Q: What does PET-OMat-S (machine-learned potential) give for Lu4ScGa5 [P4/mmm]?
A: The cell volume per atom is 20.9 Å^3/atom.

Task: estimate the DFT (r2SCAN) result for Cd2Mg2SeTe3 [P3m1].
Answer: cell volume per atom 32.6 Å^3/atom

Q: What does OFR2 give for Mg3LiCu2 [P4/mmm]?
A: The cell volume per atom is 16.4 Å^3/atom.

Q: What does DFT-PBEsol give for Ti4ZnRh [P4/nmm]?
A: The cell volume per atom is 15.3 Å^3/atom.

Q: What does DFT (LDA) give for hexagonal MnNiSi (at 1.5 GPa)?
A: The cell volume per atom is 10.6 Å^3/atom.

Task: estimate the DFT-PBEsol result for NbCr8 [I4/mmm].
Answer: cell volume per atom 11.9 Å^3/atom

Q: What does DFT (r2SCAN) give for MgGa6Al [P4/mmm] (at 10 GPa)?
A: The cell volume per atom is 15.5 Å^3/atom.

Task: estimate the r2SCAN+rVV10 result for SnPt3S8 [C2/m] (+2.4% biaxial strain in the (100) plane).
Answer: cell volume per atom 20.0 Å^3/atom

Task: estimate the PET-OMAD-S (machine-learned potential) result for Cs2Rh2NiS4 [Cmme].
Answer: cell volume per atom 24.1 Å^3/atom

Task: estimate the OFR2 result for KAuTeSe2 [C2/c].
Answer: cell volume per atom 29.2 Å^3/atom

Task: estimate the PET-OMat-S (machine-learned potential) result for Sr2CoPO6 [Fm-3m].
Answer: cell volume per atom 11.2 Å^3/atom

Q: What does DFT (r2SCAN) give for Cd2GeSe4 [Aem2]?
A: The cell volume per atom is 27.3 Å^3/atom.

Task: estimate the DFT-PBEsol result for Ag2B2SSe3 [C2] (C2 order with 33% unlike pairs).
Answer: cell volume per atom 17.8 Å^3/atom

Q: What does PBEsol+D3 give for B3AlSb4 [Amm2]?
A: The cell volume per atom is 20.3 Å^3/atom.

Task: estimate the DFT (LDA) result for Pb2TiO4 [I4/mmm] (at 12 GPa).
Answer: cell volume per atom 12.7 Å^3/atom

Q: What does DFT (r2SCAN) give for BaAg2IrF8 [P2/m] (+3% biaxial strain in the (100) plane)?
A: The cell volume per atom is 15.9 Å^3/atom.

Q: What does TM give for Heusler MnCo2Si (+2.4% biaxial strain in the (001) plane)?
A: The cell volume per atom is 11.1 Å^3/atom.
In the lab, unstrained MnCo2Si (Fm-3m) shows a volume of 11.09 Å³/atom (diffraction).

Q: What does DFT-PBEsol give for CdPb4S4Se [R3m] (+0.75% uniaxial strain along [11-20])?
A: The cell volume per atom is 25.0 Å^3/atom.

Q: What does DFT (r2SCAN) give for Ta2Se3 [P2_1/m]?
A: The cell volume per atom is 20.3 Å^3/atom.

Task: estimate the N12 result for Ga3AlAs3Sb [R3m].
Answer: cell volume per atom 23.9 Å^3/atom

Q: What does r2SCAN+D3(BJ) give for AgNCO [P21/m] (at 4.5 GPa)?
A: The cell volume per atom is 12.5 Å^3/atom.
Experiment gives AgNCO (P21/m) at ambient pressure a volume of 14.89 Å³/atom (diffraction).

Q: What does DFT (r2SCAN) give for Pt4PdNi5 [P4/mmm]?
A: The cell volume per atom is 13.1 Å^3/atom.

Q: What does DFT (r2SCAN) give for La3Au3Sb2AsH3 [R3]?
A: The cell volume per atom is 20.3 Å^3/atom.

Task: estimate the MACE-MPA-0 (machine-learned potential) result for SrS3 [P-421m].
Answer: cell volume per atom 23.7 Å^3/atom